Calculated properties

formula, symmetry, case, functional, remark, magnetic moment [μB/atom], expt.
Sr2Cu3O4Br2, I4/mmm, -1% uniaxial strain along [001], DFT-PBEsol, -, 0.08, -
BaNi₂P₂O₈, R-3, (10-10) in-plane biaxial strain of +1.5%, vdW-DF-cx, -, 0.00, -
FeNiH₄ (iron nickel hydride), Cmmm, -, DFT-PBE, -, 0.40, -
PbFe₂TiO₆ (lead iron titanium oxide), R3, -, DFT (LDA), -, 0.00, -
layered perovskite Sr2RuO4, I4/mmm, +3% biaxial strain in the (100) plane, DFT-PBE, doubtful, 0.04, -
Re-Fe-Co-Ni compound ReFeCoNi, Pmmm, -, WC, not the ground state, 0.30, -
Fe-Pt-Ni compound Fe₂Pt₃Ni₃, Cmmm, -, DFT-r2SCAN, -, 1.31, -
ScMn₂F₈ (scandium manganese fluoride), I-42m, -, DFT-r2SCAN, -, 0.82, -
Ba₂FeNbO₆ (barium iron niobium oxide), Amm2, FM state, DFT-HSE06, -, 0.50, -
VNbSe₄ (vanadium niobium selenide), Cmmm, -, revPBE, -, 0.29, -
ZnMnTe₂ (zinc manganese telluride), Pmmm, (010) in-plane biaxial strain of +0.75%, DFT-PBEsol, -, 0.00, -
RbFe2S3, Cmcm, "+1.6% uniaxial strain along [100], other dimensions held", DFT-r2SCAN, -, 0.83, -
Re-Mn-Pt compound ReMn₅Pt₂, P4/mmm, (001) in-plane biaxial strain of -3%, DFT (LDA), -, 0.29, -
W₃ReS₈ (tungsten rhenium sulfide), P-6m2, at 0.5 GPa, DFT-PBEsol, -, 0.02, -
Fe-Co-Ni compound Fe₂CoNi, Fm-3m, at 6 GPa, DFT-PBEsol, -, 1.96, -
B2 CoFe, Pm-3m, at 10 GPa, DFT-PBEsol, -, 2.22, "CoFe (ordered CsCl type, Pm-3m) at ambient pressure: saturation moment per atom 2.5 μB (298 K, atomically ordered, approximate value)"
Fe₃Si (iron silicide), Pm-3m, -, DFT-PBE, -, 1.59, Fe3Si (Fm-3m): saturation moment per atom 1.2 μB (saturation magnetization)
MoVS₄ (molybdenum vanadium sulfide), P-6m2, (0001) in-plane biaxial strain of +1%, PBE+D3(BJ), -, 0.13, -
KEuHfWO₆, F-43m, -, DFT-PBEsol, -, 0.69, -
La₂MnSnO₆ (lanthanum manganese tin oxide), Fm-3m, at 10 GPa, r2SCAN+rVV10, -, 0.48, -
WReS₂Se₂, P-6m2, at 6 GPa, PBE+D3(BJ), -, 0.07, -
L10 NiFe, P4/mmm, -, SCAN, -, 1.73, "Fe0.5Ni0.5 (alloy, Fm-3m): saturation moment per atom 1.65 μB (magnetisation)"
CdCoO2, P-4m2, -, LAK, -, 0.00, -
CrMoN₂ (chromium molybdenum nitride), R-3m, -, DFT-PBEsol, not the ground state, 0.65, -